Calculated properties

## HgSiSr [P63/mmc], +2.4% [0001] uniaxial strain
PBEsol results
wavenumber of the lowest-lying optical phonon at the Brillouin zone centre (negative if imaginary): 45.87 1/cm

## GeSb2Te4 [R3m], sheared by +2.25% between the [1-100] and [0001] axes
LDA results
remark: without LO-TO splitting
highest phonon wavenumber at q = 0 (without LO–TO splitting): 185 1/cm
observed: GeSb2Te4 (alloy, R-3m): highest zone-centre phonon 172.5 cm⁻¹ (film, Raman scattering at 633 nm)

## YScGa2N4 [P4/mmm]
PBEsol results
DOS near EF (about ±0.2 eV): 0.118 states/eV per atom
Voigt–Reuss–Hill shear modulus: 120.0 GPa
Young's modulus E in the Hill approximation: 295.9 GPa
C11: 327.8 GPa
C12: 108.8 GPa
C13: 120.5 GPa

## ScAlO3 [R-3c]
r2SCAN results
calculated Eg (direct): 4.510 eV

## Pt3S8Sn [C2/m]
HSE06+D3(BJ) results
calculated Eg (direct): 1.844 eV

## Al3GaIn4O12 [P-1]
SevenNet-0 (machine-learned potential) results
compression modulus: 172 GPa

## kesterite CdCu2GeS4
PBEsol results
calculated band gap: 0.37 eV
observed: CdCu2GeS4 (orthorhombic wurtzite-like, Pmn21): band gap 2.05 eV (quoted from earlier experiment)

## Al2S2Se2Zn [P2]
PBEsol+D3 results
remark: doubtful: it includes the strain energy of another functional's geometry
ZnAl2Se4–ZnAl2S4 mixing energy (P-42m endmembers as reference): 5.248 meV per atom

## hexagonal Cl3CsV
MACE-MPA-0 (machine-learned potential) results
remark: not the ground state; without LO-TO splitting
highest phonon wavenumber at q = 0 (without LO–TO splitting): 252 1/cm

## Cd2PbS2Se [P1]
PET-OMAD-S (machine-learned potential) results
Voigt–Reuss–Hill shear modulus: 19.50 GPa
Young's modulus E in the Hill approximation: 48.36 GPa
isotropic Poisson ratio (VRH): 0.240
aggregate compressional wave velocity VP: 2.899 km s⁻¹
S-wave velocity of the polycrystalline material: 1.695 km s⁻¹
Debye temperature ΘD from the average sound velocity: 195.5 K

## PPt5Zn [P4/mmm]
vdW-DF-C09 results
average volume per atom: 14.9 Å³/atom

## TiV2MoO6 [R3], -2.4% biaxial strain in the (11-20) plane
PBEsol results
remark: without LO-TO splitting
highest phonon wavenumber at q = 0 (without LO–TO splitting): 663 1/cm

## Be4SeTe3 [P-4m2], P = 2 GPa
HSE06 results
average volume per atom: 20.3 Å³/atom

## AlC3Cr6Ga2 [C2/m]
MACE-MPA-0 (machine-learned potential) results
Voigt–Reuss–Hill shear modulus: 92.69 GPa
Young's modulus E in the Hill approximation: 240.0 GPa
Γ-point frequency of the computational cell's topmost phonon branch: 587.4 1/cm
Cr2AlC–Cr2GaC mixing energy (R-3m endmembers as reference): -1.857 meV per atom
isotropic Poisson ratio (VRH): 0.294
aggregate compressional wave velocity VP: 7.033 km s⁻¹

## K2PbI4 [C2/m]
PBE0 results
average volume per atom: 45.2 Å³/atom

## Cr2Ni9W [P-3m1]
OFR2 results
DOS near EF (about ±0.4 eV): 0.939 states/eV per atom
spin polarisation near the Fermi level: 56.46 %
highest spin magnetic moment among all atomic sites: 2.800 Bohr magnetons